We ran PBE+D3(BJ) on a neutral Te vacancy (site 2 of 3) in As2Sb2Se3Te3 (space group Cm) (30-atom cell) and found that its mean outward shift of the defect site's first shell of neighbours is -0.211 Å and its largest shift of a host atom is 0.314 Å. When the (11-20) face of Ge<sub>2</sub>SiSn<sub>3</sub> (space group P3m1) (H-passivated thin film, t = 8.6 Å) is calculated with PBEsol, the surface energy relative to the bulk and H2 molecules is 0.233 J/m². When the (10-10) face of F<sub>6</sub>K<sub>2</sub>Pt (space group P-3m1) (film thickness 10.2 Å) is calculated with HSE06@PBE, the ionization energy is 7.43 eV. When Si substituting for As in zinc-blende AlAs (on 1 of 16 sublattice sites) is calculated with PBE, the lattice constant a is 5.735 Å, the mean distance from the doped site to its 4 nearest neighbours is 2.440 Å and the change in volume per atom is 0.090 %. We ran PBE on half-Heusler CuMgSn and found that its lattice constant a is 6.248 Å, its density is 5.627 g/cm³, its mean distance to the nearest neighbour is 2.705 Å and its shortest distance between two atoms is 2.705 Å. Experimentally, it has a = 6.262 Å (MgAgAs type). When a nanosheet of Se<sub>2</sub>SnZn (space group R3m) (thickness 1 layer) is calculated with PBEsol+D3, the formation energy is -0.23 eV per atom. When a neutral vacant S site (next to 1 Hf, 1 Sn and 1 Zr) in HfS<sub>8</sub>SnZr<sub>2</sub> (space group C2/m) (24-atom cell, chemical potentials of the pure elements) is calculated with MACE-MPA-0 (machine-learned potential), the formation energy is 1.23 eV. We ran r2SCAN+D3(BJ) on neutral S on the W site in S<sub>3</sub>SeTaW (space group P3m1) (cell size N<sub>atoms</sub> = 24) and found that its density of states within about 0.4 eV of the Fermi level is 0.476 states/eV per atom. We ran HSE06 on a sheet of alpha-GeSe (space group Pnma) (2 layers) and found that its electron affinity is 3.33 eV. Experimentally, GeSe (Pnma) has an electron affinity of 4.27 eV (ionisation energy less the band gap). When Se<sub>2</sub>Sn (space group P6<sub>2</sub>22) is calculated with PBE+D3, the calculated smallest direct gap is 0.170 eV. When Se2Sn (CdI2 type, P-3m1) is measured, the smallest direct gap is 1.97 eV (single crystal, 77 K, allowed direct transitions, optical absorption edge). We ran PBE on CoO<sub>3</sub>Sn (space group R-3) and found that its density of states within about 0.4 eV of the Fermi level is 0.328 states/eV per atom, its spin polarisation near the Fermi level is -97.45 % and its largest spin moment on one atom is 2.483 μB. When InN<sub>3</sub>SiZn (space group Cc) is calculated with PET-OMat-S (machine-learned potential), the shear modulus (Hill average) is 84.91 GPa, the Young's modulus (Hill average) is 215.8 GPa, the highest zone-centre vibration of the computed cell is 838.3 cm⁻¹, the Poisson's ratio (Hill average) is 0.271, the longitudinal speed of sound in a polycrystal is 6.894 km/s and the transverse speed of sound in a polycrystal is 3.865 km/s. When a nanosheet of SbScSe<sub>2</sub>Te (space group R3m) (thickness 1 layer) is calculated with PBE+D3(BJ), the mean distance to the nearest neighbour is 2.805 Å, the height between the outermost atoms is 6.775 Å and the lattice constant a is 3.989 Å. We ran LDA on Sc substituting for Mo in MoS<sub>4</sub>Ti (space group P-6m2) (on 1 of 4 sublattice sites) and found that its density of states within about 0.4 eV of the Fermi level is 0.509 states/eV per atom. We ran LDA on a nanosheet of MoS<sub>2</sub>Se<sub>2</sub>W (space group Pm) (3-layer-thick film) and found that its ionization energy is 5.34 eV. When the (100) face of I<sub>2</sub>Sr (space group Pnma) (film thickness 12.6 Å) is calculated with PBE, the calculated band gap is 3.89 eV. When CGe<sub>2</sub>Si (space group P-4m2) is calculated with PET-OMAD-S (machine-learned potential), the energy of mixing from Ge3C and Si3C in the P-4m2 structure is 68.14 meV/atom. When a neutral vacant P site (next to 1 Ga and 3 In) in GaIn<sub>2</sub>P<sub>3</sub> (space group P3m1) (+0.5% biaxial strain in the (0001) plane (cubic {111}), 24-atom supercell) is calculated with PBE, the calculated widest gap near the Fermi level is 0.293 eV and the calculated gap between filled and empty levels is 0.000 eV. We ran PBEsol on Al<sub>4</sub>CuRh (space group I422) and found that its volume is 14.9 Å³ per atom. We ran r2SCAN+D3(BJ) on a 2D sheet of tetragonal CdTeMoO6 (space group P-42_1m) (N = 2 layers) and found that its cleavage energy is 0.57 J/m². We ran PET-OMat-S (machine-learned potential) on BrIRb<sub>2</sub> (space group P4/mmm) and found that its volume is 41.2 Å³ per atom. When a (110) surface slab of BTa (thickness t ≈ 11 Å) is calculated with PBE, the lattice constant a is 3.249 Å, the lattice constant b is 4.595 Å, the mean distance to the nearest neighbour is 2.257 Å and the height between the outermost atoms is 9.842 Å. When a nanosheet of monoclinic GaTe (space group C2/m) (2-layer-thick film) is calculated with PBE0@PBE, the electron affinity is 3.11 eV. We ran r2SCAN+rVV10 on the (001) face of CHfN<sub>2</sub>Zr<sub>2</sub> (space group Immm) (film thickness 14.7 Å) and found that its density of states within about 0.2 eV of the Fermi level is 0.336 states/eV per atom.